DFT results

When cubic O$_4$SnW is calculated with WC (remark: doubtful: it includes the strain energy of another functional's geometry), the energy of formation is -1.89 eV per atom. In the lab, O4SnW (phase not stated) shows a formation enthalpy of -1163 kJ/mol (298 K).
We ran DFT (r2SCAN) on YNb2Ru3 [P4/mmm] and found that its energy of formation is -0.35 eV per atom.
We ran MACE-MPA-0 (machine-learned potential) on Mg$_2$O$_4$Pd [Cmmm] and found that its energy of formation is -1.91 eV per atom.
When MoNi9Al2 [P4/mmm] is calculated with MACE-MPA-0 (machine-learned potential), the energy of formation is -0.33 eV per atom.
When F$_9$MnTi$_2$ [P$\bar{3}$m1] is calculated with N12 (remark: doubtful: it includes the strain energy of another functional's geometry), the energy of formation is -3.17 eV per atom.
We ran PET-MAD-S 1.6 (machine-learned potential) on InZr$_2$ [C2/m] and found that its energy of formation is -0.30 eV per atom.
We ran DFT (r2SCAN) on Hf$_5$MoRu$_4$ [P4/mmm] and found that its energy of formation is -0.69 eV per atom.
When BrCl$_3$FrK$_2$Rb [Pm] is calculated with hybrid DFT (HSE06), the energy of formation is -1.99 eV per atom.
We ran rVV10 on MnS$_2$Se$_4$Ti$_2$ [C2/m] and found that its energy of formation is -0.97 eV per atom.
When FeGaIr$_2$PdTi$_2$Zn [I2$_1$2$_1$2$_1$] is calculated with DFT-PBEsol, the energy of formation is -0.64 eV per atom.
When Ga$_2$S$_2$SeTeZn [P1] is calculated with DFT-PBEsol, the energy of formation is -0.60 eV per atom.
We ran DFT-PBEsol on FeGeMn$_2$N [I4/mcm] and found that its energy of formation is -0.35 eV per atom.
When CdMgS$_2$ [Cm] is calculated with hybrid DFT (HSE06), the energy of formation is -1.14 eV per atom.
When Al$_3$Ir$_2$Mn [P4/mmm] is calculated with hybrid DFT (HSE06) (remark: doubtful: it includes the strain energy of another functional's geometry), the energy of formation is -0.79 eV per atom.
When InPt$_2$Sc$_3$ [P4/mmm] is calculated with SG4 (remark: doubtful: it includes the strain energy of another functional's geometry), the energy of formation is -0.94 eV per atom.
When Ba$_6$Ga$_5$N [R$\bar{3}$c] is calculated with r²SCAN+SOC (remark: doubtful: it includes the strain energy of another functional's geometry), the energy of formation is -0.58 eV per atom.
We ran DFT-PBEsol on Pt8Cu3Ag [P-4m2] and found that its energy of formation is 0.23 eV per atom.
When LaCoO$_3$ (lanthanum cobaltate) [R$\bar{3}$c] is calculated with DFT-PBEsol, the energy of formation is -2.37 eV per atom. In experiments on it, the formation enthalpy is -1232 kJ/mol (powder, 298.15 K, acid solution calorimetry).
We ran TM on SrAs2S4 [P1] and found that its energy of formation is -0.77 eV per atom.
When La2ZnCd2Ga2 [Cm] is calculated with SevenNet-0 (machine-learned potential), the energy of formation is -0.47 eV per atom.
We ran DFT (LDA) on LaNbOP [P4/nmm] (remark: doubtful: it includes the strain energy of another functional's geometry) and found that its energy of formation is -2.14 eV per atom.
When BrCoTe [C2/m] is calculated with DFT (r2SCAN) (remark: doubtful: it includes the strain energy of another functional's geometry), the energy of formation is -0.38 eV per atom.
When AsNbP$_2$Ta$_2$ [Amm2] is calculated with DFT-PBEsol, the energy of formation is -0.92 eV per atom.
When Ti3AlN [Cmcm] is calculated with SevenNet-0 (machine-learned potential), the energy of formation is -1.03 eV per atom.
We ran DFT (LDA) on GaMg$_3$ [Pm$\bar{3}$m] (remark: doubtful: it includes the strain energy of another functional's geometry) and found that its energy of formation is -0.09 eV per atom.
When Pt$_2$SSe$_2$Te [Cm] is calculated with r²SCAN+rVV10, the energy of formation is -0.42 eV per atom.
When Nb$_2$Rh [I4/mcm] is calculated with vdW-DF-C09 (remark: doubtful: it includes the strain energy of another functional's geometry), the energy of formation is -0.23 eV per atom.
When Mg$_4$Mo$_3$N$_8$W [Imm2] is calculated with DFT-PBEsol, the energy of formation is -1.09 eV per atom.
When Ta3TiPt2Al6 [P3m1] is calculated with DFT-PBEsol, the energy of formation is -0.63 eV per atom.
When Ba$_4$Bi$_4$Ca$_3$Sr [I$\bar{4}$2m] is calculated with hybrid DFT (HSE06), the energy of formation is -0.82 eV per atom.
When an isolated sheet of S$_8$Se$_2$TaW$_4$ [Cm] (1L) is calculated with HSE06+D3(BJ) (remark: doubtful: it includes the strain energy of another functional's geometry), the energy of formation is -0.82 eV per atom.
When Cl$_2$INa [P6$_3$/mmc] is calculated with MS0 (remark: doubtful: it includes the strain energy of another functional's geometry), the energy of formation is -1.13 eV per atom.